DFT results

With HSE06, we obtain for a P-on-S substitution (next to 3 Hf) in ordered Hf0.5Zr0.5S2 [No. 164] (under +1.5% of biaxial strain in the (0001) plane, 1 in 16) a calculated widest DOS gap near the Fermi level EF of 0.876 eV and a calculated HOMO-LUMO gap of 0.000 eV.
Calculations on a neutral Si interstitial in HfSi3O8 [No. 5] (24-atom cell) with PBE (remark: doubtful) yield a calculated widest DOS gap near the Fermi level EF of 2.248 eV.
With r2SCAN, we obtain for BaO2 [Pnma] a calculated widest DOS gap near the Fermi level EF of 4.019 eV and a calculated HOMO-LUMO gap of 4.019 eV.
Calculations on a neutral Sc vacancy (5-fold site) in Sc4Y2O9 [No. 146] (60-atom cell) with PBEsol yield a calculated widest DOS gap near the Fermi level EF of 3.039 eV and a calculated HOMO-LUMO gap of 0.087 eV.
With PBE0, we obtain for a neutral Se-on-S antisite in WSSe [P-6m2] (24-atom cell) a calculated widest DOS gap near the Fermi level EF of 2.094 eV and a calculated HOMO-LUMO gap of 2.094 eV. Measurements on WSSe (P3m1) find an optical gap of 1.9 eV (film, 1 layer, 0 K, photoluminescence).
With LDA, we obtain for a neutral Ge vacancy in ordered Ge0.5Si0.5O2 [No. 65] (24-atom cell) a calculated widest DOS gap near the Fermi level EF of 3.608 eV and a calculated HOMO-LUMO gap of 0.000 eV.
Calculations on Zr2HfSiO8 [Cmmm] with PBE0@PBE yield a calculated widest DOS gap near the Fermi level EF of 5.117 eV and a calculated HOMO-LUMO gap of 5.117 eV.
With r2SCAN, we obtain for bronze-phase titanium(IV) oxide a calculated widest DOS gap near the Fermi level EF of 3.137 eV and a calculated HOMO-LUMO gap of 3.137 eV. In experiments on it, the band gap is 3.0 eV (TiO2 (B), n-type).
With r2SCAN, we obtain for a neutral O vacancy in SnO2 [P3221] (27-atom cell) a calculated widest DOS gap near the Fermi level EF of 2.524 eV and a calculated HOMO-LUMO gap of 2.524 eV. Experimentally, undoped SnO2 (rutile, P42/mnm) has a band gap of 3.7 eV.
With B3LYP, we obtain for S substituting for P (site 1 of 3) in GaAl5P3As3 [P3m1] (1 in 9) a calculated widest DOS gap near the Fermi level EF of 1.746 eV and a calculated HOMO-LUMO gap of 0.000 eV.
Calculations on a S-on-N substitution (site 5 of 6) in InGaAl4N6 [No. 8] (5.56% S) with PBE yield a calculated widest DOS gap near the Fermi level EF of 1.923 eV and a calculated HOMO-LUMO gap of 0.000 eV.
With PBE, we obtain for neutral Sc on the Al site in ScAlSb2 [No. 160] (28-atom cell) a calculated widest DOS gap near the Fermi level EF of 0.969 eV and a calculated HOMO-LUMO gap of 0.969 eV.
With HSE06, we obtain for an In-on-Si substitution (site 2 of 3) in ordered Ge1.5Si1.5N4 [No. 6] (1 in 6) a calculated widest DOS gap near the Fermi level EF of 3.467 eV, a calculated HOMO-LUMO gap of 0.000 eV, a net spin magnetisation per cell of 0.996 Bohr magnetons and a maximum atom-resolved spin moment of 0.241 Bohr magnetons.
With HSE06@PBE, we obtain for YLuTa2O8 [No. 3] a calculated widest DOS gap near the Fermi level EF of 6.090 eV and a calculated HOMO-LUMO gap of 6.090 eV.
Calculations on GeSb2Te4 [R3m] with rev-vdW-DF2 yield a calculated widest DOS gap near the Fermi level EF of 0.248 eV and a calculated HOMO-LUMO gap of 0.248 eV.
With r2SCAN, we obtain for a Ti-on-Zr substitution in Mg2ZrO4 [No. 74] (1 in 4) a calculated widest DOS gap near the Fermi level EF of 3.501 eV and a calculated HOMO-LUMO gap of 3.501 eV.
With PBEsol, we obtain for α-cristobalite SiO2 [P41212] a calculated widest DOS gap near the Fermi level EF of 5.550 eV and a calculated HOMO-LUMO gap of 5.550 eV. As measured, SiO2 (amorphous, fused silica) has a band gap of 9.0 eV (298 K).
With HSE06, we obtain for a neutral N vacancy (site 2 of 3) in Ga2AlN3 [No. 36] (24-atom cell) a calculated widest DOS gap near the Fermi level EF of 2.202 eV and a calculated HOMO-LUMO gap of 0.000 eV. Experimentally, Ga2AlN3 (alloy, P63mc) has a band gap of 4.09 eV (film, photoluminescence peak).
With PBE, we obtain for a neutral N vacancy (next to 6 Sc) in ordered Sc0.75Al0.25N [No. 166] (32-atom cell) a calculated widest DOS gap near the Fermi level EF of 0.261 eV and a calculated HOMO-LUMO gap of 0.000 eV.
Calculations on a neutral Sn-on-Si antisite in SnGe3Si2N8 [Imm2] (28-atom cell) with mBJ yield a calculated widest DOS gap near the Fermi level EF of 3.181 eV and a calculated HOMO-LUMO gap of 3.181 eV.
With HSE06@PBE, we obtain for neutral Al on the In site (site 3 of 4) in In4AlAsP4 [No. 8] (30-atom cell) a calculated widest DOS gap near the Fermi level EF of 1.222 eV and a calculated HOMO-LUMO gap of 1.222 eV.
With r2SCAN, we obtain for a neutral O vacancy in CrGaO3 [R3c] (40-atom cell) a calculated widest DOS gap near the Fermi level EF of 1.204 eV and a calculated HOMO-LUMO gap of 1.204 eV.
Calculations on a neutral O vacancy (next to 2 Hf) in Ba2HfZrO6 [No. 123] (30-atom cell) with r2SCAN yield a calculated widest DOS gap near the Fermi level EF of 2.909 eV and a calculated HOMO-LUMO gap of 0.490 eV.
With PBE0@PBE, we obtain for neutral Hf on the Zr site in Hf2ZrS3Se3 [No. 156] (36-atom cell) a calculated widest DOS gap near the Fermi level EF of 2.151 eV and a calculated HOMO-LUMO gap of 2.151 eV.